SCAN gives ordered Hf₀.₅Ti₀.₅VO₄ [No. 1] a largest local magnetic moment (spin contribution) of 1.048 μ_B.
HSE06@PBE gives a sheet of rhombohedral MoS₂ (3 layers) (remark: doubtful) a valence band maximum below the vacuum level of 5.5 eV. When MoS2 (2H monolayer, P63/mmc) is measured, the ionisation energy is 6.02 eV (monolayer, UPS).
PBE gives LiH [Fm-3m] a calculated maximum bandgap in the neighbourhood of the Fermi energy of 2.974 eV and a calculated HOMO-LUMO energy gap ΔEHL of 2.974 eV.
PBE predicts that the (100) surface of KMnP [P4/nmm] (7.6 Å film) (remark: not the ground state) has an average nearest-neighbor distance ⟨dNN⟩ of 2.586 angstrom, a film thickness measured between the outermost atomic centers of 5.944 angstrom and a shortest interatomic distance of 2.207 angstrom.
PBEsol predicts that the (100) Al₂Ga surface [No. 12] (7.0 Å film) has a WF of 3.9 eV.
PBEsol gives Zr substituting for Hf (4-fold site) in Hf3Ge2 [P4/mbm] (8.33% Zr) a DOS near EF (about ±0.4 eV) of 0.627 states/eV per atom.
MACE-MPA-0 (machine-learned potential) predicts that O₄RuTi [No. 113] (remark: without LO-TO splitting) has a highest-frequency Γ mode without LO–TO splitting of 678 cm-1.
PBE+D3(BJ) gives a sheet of Janus PtSSe [P3m1] (2 layers) an average nearest-neighbor distance ⟨dNN⟩ of 2.447 angstrom, a thickness t measured between outermost atomic centres of 7.406 angstrom and an average interlayer spacing of 4.859 angstrom.
PBEsol predicts that the (112̄0) AlCu surface [No. 187] (6.9 Å film) has a calculated band gap of 0.0 eV. Experiment gives bulk AlCu (body-centered orthorhombic) a band gap of 0 eV (metallic, no gap).
PBE predicts that Ru2Ir [Immm] has a unit-cell parameter a of 2.705 angstrom, a unit-cell parameter b of 3.830 angstrom, a lattice parameter c of 8.124 angstrom, a ρ of 15.56 g/cc, an average nearest-neighbor distance ⟨dNN⟩ of 2.698 angstrom and a shortest interatomic distance of 2.698 angstrom.
MACE-MPA-0+D3(BJ) (machine-learned potential) gives the (100) Bi₂MgO₆ surface [No. 136] (4.9 Å film) a surface energy γ of 1.0 J m⁻².
PBE predicts that the (100) CoNiSi₂ surface [No. 4] (4.4 Å film) has a WF of 4.7 eV.